Calculated properties

## (11-20) rhombohedral Hg2Zn3Te5 surface (No. 160), t_film = 8.8 Å
HSE06 results
theoretical smallest valence-to-conduction band gap at the same k-point: 1.918 eV

## tetragonal AgBS2 (No. 122)
PBEsol results
mh* (harmonic average over directions): 0.704 mₑ
Hill-averaged shear modulus GH: 21.50 GPa
isotropic Young's modulus in the Voigt–Reuss–Hill (VRH) scheme: 60.40 GPa
second-order elastic constant C11: 154.1 GPa
second-order elastic constant C12: 92.41 GPa
second-order elastic constant C13: 88.19 GPa

## orthorhombic Ag2CdGeS4 (No. 31), Mo substitutional on Ag, 1/8 substitution
HISS results
theoretical widest band gap in the vicinity of the Fermi level: 1.299 eV
theoretical E_gap (HOMO-LUMO): 1.299 eV
total magnetization of the cell: 1 Bohr magnetons
max. atomic spin moment ms: 0.634 Bohr magnetons
measured: undoped Ag2CdGeS4 (Pna21): optical gap = 2.32 eV (at an unstated temperature, by diffuse reflectance spectroscopy)

## Mg2Pd3Cu3 (Pmmm), neutral Cu-on-Mg antisite, 32-atom cell
BEEF-vdW results
density of electronic states g(E) within roughly 0.4 eV on either side of the Fermi level: 0.271 states/eV per atom